Calculated properties

* WMoS4 (space group Pmma): DSH calculated bandgap 1.57 eV [lab value: WMoS4 (alloy, P63/mmc): band gap = 1.4 eV (photoluminescence at ambient conditions)]
* AgNSiO (space group Cmcm): rVV10 calculated bandgap 0.00 eV